DFT results

[r2SCAN] tetragonal KN3 (space group I4/mcm) (remark: of the electrons alone, at long wavelengths): birefringence Δn = 0.221 [measured: size of the birefringence 0.14 (at 589 nm, approximate value)]
[PBE] C14 Laves phase NbFe2 (space group P6_3/mmc): volume per atom = 13.1 Å³/atom
[r2SCAN+rVV10 with independent particles and G0W0's gap, where absorption reaches 1 per μm] rock-salt barium monosulfide, on the r2SCAN+rVV10 structure (remark: by direct transitions alone, 0.14 eV above the indirect gap): calculated optical band gap energy = 4.01 eV [measured: band gap 3.8 eV (rock salt)]
[BEEF-vdW] tetragonal Tl2TeBr6 (space group P4/mnc): calculated band gap Eg = 2.27 eV [measured: optical gap 2.06 eV (optical)]
[revPBE+D3] chalcopyrite cadmium germanium diphosphide (space group I-42d): volume per atom = 21.9 Å³/atom [measured: volume 22.15 Å³/atom (diffraction)]
[r2SCAN0] hexagonal yttrium monoaluminate, on the r2SCAN structure: calculated Eg^dir = 6.86 eV
[rVV10] NaCl-type calcium monoselenide: lattice parameter a = 5.959 Å [measured: a = 5.924 Å]
[mBJ] monoclinic caesium bismuth telluride (space group C2/m), on the r2SCAN+rVV10 structure: calculated Eg^dir = 0.65 eV [measured: band gap 0.1 eV (approximate value)]
[rVV10] BSb (space group F-43m): calculated band gap Eg = 0.82 eV
[PET-OMATPES (a learned potential that was trained on r2SCAN), at its own relaxed structure and not DFT's] epsilon-iron monosilicide: volume per atom = 10.7 Å³/atom
[r2SCAN] galena (PbS) (space group Fm-3m): lattice parameter a = 5.975 Å [measured: a = 5.92 Å (NaCl type, 298 K)]
[r2SCANh] orthorhombic Ba2GdInTe5 (space group Cmc2_1): volume per atom = 37.4 Å³/atom [measured: volume 35.32 Å³/atom (153 K, diffraction)]